Computed values

Q: What does PET-OMAD-S (machine-learned potential) give for Ga$_{4}$B$_{3}$As$_{7}$ (R3m)?
A: The volume is 19 Å³ per atom.

Task: estimate the PET-OMat-S (machine-learned potential) result for Au$_{2}$V$_{5}$Zr (P$\bar{4}$m2).
Answer: volume 16 Å³ per atom

As measured, WS2 (R3m) at ambient pressure has a volume of 17.74 Å³/atom (diffraction).
Q: What does HSE06+D3(BJ) give for rhombohedral WS$_{2}$ (at 1 GPa)?
A: The volume is 16 Å³ per atom.

As measured, MgKSb (P4/nmm) has a volume of 31.65 Å³/atom (diffraction).
Task: estimate the PET-OMAD-S (machine-learned potential) result for MgKSb (P4/nmm).
Answer: volume 31 Å³ per atom

Experiment gives CsGeSe3 (Pna21) a volume of 34.02 Å³/atom (293 K, diffraction).
Q: What does PET-MAD-S 1.6+D3(BJ) (machine-learned potential) give for CsGeSe$_{3}$ (P$\bar{1}$)?
A: The volume is 33 Å³ per atom.

Q: What does HSE06 give for MoGaO$_{4}$F (P4/nmm)?
A: The volume is 13 Å³ per atom.

Q: What does r2SCAN+rVV10 give for LaNiCuSi2 (I-4m2)?
A: The volume is 16 Å³ per atom.

Task: estimate the r2SCAN result for Y2AgGe (Amm2).
Answer: volume 24 Å³ per atom

Q: What does HSE06 give for MgCaS$_{2}$ (Cmcm)?
A: The volume is 22 Å³ per atom.

Q: What does r2SCANh give for Al$_{4}$NbY (F$\bar{4}$3m)?
A: The volume is 18 Å³ per atom.

Q: What does optB88-vdW give for Y2H2SeS3 (Pm) (-0.75% uniaxial strain along [010])?
A: The volume is 22 Å³ per atom.

Q: What does OFR2 give for Ag$_{3}$Pt (Pm$\bar{3}$m)?
A: The volume is 16 Å³ per atom.

Task: estimate the r2SCAN result for Ga$_{2}$La$_{2}$O$_{2}$Se$_{3}$S (Pmc2$_{1}$).
Answer: volume 20 Å³ per atom

Task: estimate the r2SCAN+SOC result for GaInIr$_{2}$ (P4/mmm).
Answer: volume 15 Å³ per atom

Task: estimate the SevenNet-0 (machine-learned potential) result for MgYIr2Ge2 (P-3m1).
Answer: volume 18 Å³ per atom

Task: estimate the vdW-DF3-opt2 result for BaYNi2Si2 (P4mm).
Answer: volume 21 Å³ per atom